{"formula": "Sc3InAlN5", "sg": "Cm", "xc": "GGA-PBEsol", "calculated band gap [eV]": 0.9}
{"formula": "tetragonal CrO₆W", "sg": "P4mm", "case": "on the lattice of WMoO6", "xc": "rSCAN", "calculated band gap [eV]": 0.0}
{"formula": "cubic PTO", "sg": "Pm3̄m", "xc": "MS2", "volume [Å³/atom]": 12, "expt.": "PbTiO3 (P4mm): volume = 12.63 Å³/atom (diffraction)"}
{"formula": "tetragonal ordered W₀.₅Mo₀.₅O₃", "sg": "P4/mmm", "case": "at 2.5 GPa", "xc": "r²SCAN", "change in volume [%]": -1.006}
{"formula": "TiTa3Co8", "sg": "P3m1", "case": "+0.75% uniaxial strain along [0001]", "xc": "GGA-PBEsol", "calculated band gap [eV]": 0.0}
{"formula": "CuPt-ordered InP₀.₅As₀.₅", "case": "+1% uniaxial strain along [0001], other dimensions held", "xc": "PET-OMAD-S (machine-learned potential)", "remark": "without LO-TO splitting", "top optical phonon [cm-1]": 298}
{"formula": "rhombohedral C₂NbZr", "sg": "R3̄m", "xc": "LAK", "density of states within about 0.2 eV of the Fermi level [states/eV per atom]": 0.256}
{"formula": "aluminum nitride", "case": "+1.2% uniaxial strain along [0001]", "xc": "SevenNet-0 (machine-learned potential)", "volume [Å³/atom]": 11, "expt.": "unstrained AlN (P63mc): volume = 10.43 Å³/atom (diffraction)"}
{"formula": "MgZn3O4", "sg": "P3m1", "case": "+4.5% uniaxial strain along [0001]", "xc": "LDA", "volume [Å³/atom]": 12}
{"formula": "tetragonal ordered TiTa₀.₅Nb₀.₅Ru₂", "sg": "P4/mmm", "case": "+2% uniaxial strain along [110]", "xc": "LDA (VWN)", "remark": "doubtful", "density of states within about 0.2 eV of the Fermi level [states/eV per atom]": 0.874}
{"formula": "orthorhombic AlB₅N₆", "sg": "Amm2", "xc": "PBE+D3(BJ)", "calculated band gap [eV]": 2.3}
{"formula": "monoclinic AgAuBi₂Sn₆", "sg": "P2", "xc": "LDA", "calculated band gap [eV]": 0.0}
{"formula": "monoclinic GeNi₃Si₃Ti", "sg": "Pm", "xc": "PET-OMat-S (machine-learned potential)", "remark": "doubtful: it relaxed to a cell whose proportions differ from the given one's by over 8%", "bulk modulus [GPa]": 130}
{"formula": "hexagonal C₂ScTa", "sg": "P6₃/mmc", "xc": "PET-OMat-S (machine-learned potential)", "elastic constant C44 [GPa]": 113.1}
{"formula": "monoclinic Se₅Te", "sg": "C2", "xc": "PBE+rVV10L", "calculated band gap [eV]": 0.3}
{"formula": "rhombohedral ClLiPY", "sg": "R3m", "case": "+1.5% biaxial strain in the (0001) plane", "xc": "HSE06@PBE", "calculated smallest direct gap [eV]": 3.273}